{"formula": "SnSi3O8", "sg": "No. 47", "xc": "rigid-ion Morse (force field)", "volume [Å³ per atom]": 9.2}
{"formula": "zinc blende MnN", "case": "sulfur-on-nitrogen substitution (SN), 1/16 substitution", "xc": "DFT (PBEsol)", "density of states within about 0.4 eV of the Fermi level [states/eV per atom]": 0.963, "spin polarisation near the Fermi level [%]": 2.29, "net spin moment of the cell [μB]": 2.94, "largest spin moment on one atom [μB]": 1.272}
{"formula": "Nb5Se2S2", "sg": "No. 12", "case": "(001)-oriented surface, 13.8 Å slab", "xc": "WC", "density of states within about 0.2 eV of the Fermi level [states/eV per atom]": 0.591}
{"formula": "tetragonal rutile VO2", "case": "neutral vacancy on the oxygen sublattice (v(O)), supercell size: 24 atoms", "xc": "AM05", "remark": "doubtful", "net spin moment of the cell [μB]": 7.98}
{"formula": "Cr2ICl5", "case": "isolated sheet", "xc": "revPBE", "magnetic moment [μB per atom]": 0.75}
{"formula": "LaTiSi2", "sg": "No. 31", "case": "(110)-oriented surface, 10.1 Å slab", "xc": "DFT (LDA)", "remark": "doubtful: it includes the strain energy of another functional's geometry", "surface energy [J/m²]": 1.25}
{"formula": "rock salt LiCl", "sg": "No. 225", "lab value": "volume 17.00 Å³/atom (diffraction)", "xc": "MACE-MPA-0 (machine-learned potential)", "volume [Å³ per atom]": 17.4}
{"formula": "Pb5S2Se2Te", "sg": "No. 166", "case": "(11-20)-oriented surface, 8.6 Å slab", "xc": "LAK", "electron affinity [eV]": 3.33}
{"formula": "WMoTe3S", "sg": "No. 156", "xc": "LAK", "remark": "doubtful: it includes the strain energy of another functional's geometry", "energy of mixing from WMoTe4 and WMoS4 in the P-6m2 structure [meV/atom]": 42.81}
{"formula": "CoAuSi2", "sg": "Pmc21", "case": "(010) surface, 12.0 Å film", "xc": "SevenNet-0 (machine-learned potential)", "surface energy [J/m²]": 0.95}
{"formula": "Al2O3", "sg": "No. 148", "case": "indium-on-aluminum substitution (InAl) (site 1 of 3), 1/16 substitution", "xc": "DFT (PBE)", "remark": "doubtful: it includes the strain energy of another functional's geometry", "substitution energy [eV]": 5.05}
{"formula": "Mg2AlNbO6", "sg": "No. 146", "case": "neutral vacancy on the aluminum sublattice (VAl), supercell size: 40 atoms", "xc": "DFT (r2SCAN)", "net spin moment of the cell [μB]": 3, "largest spin moment on one atom [μB]": 0.391}
{"formula": "rutile CrO2", "case": "(001)-oriented surface, 7.2 Å slab", "xc": "DFT (PBEsol)", "mean distance to the nearest neighbour [Å]": 1.775, "distance between the film's outermost nuclei [Å]": 6.244, "shortest distance between two atoms [Å]": 1.697}
{"formula": "TiMo2", "sg": "Fmmm", "case": "(010) surface, 11.4 Å film", "xc": "r2SCAN+rVV10", "remark": "doubtful: it includes the strain energy of another functional's geometry", "surface energy [J/m²]": 2.84}
{"formula": "ScCuTe2", "sg": "No. 156", "case": "(11-20)-oriented surface, 6.3 Å slab", "xc": "DFT (PBE)", "ionization energy [eV]": 4.88}
{"formula": "BiSb3Te6", "sg": "No. 8", "case": "neutral bismuth antisite on the antimony site (BiSb) (site 3 of 3), pure-element reservoirs, 30-atom supercell", "xc": "PBE+D3(BJ)", "formation energy [eV]": -0.23}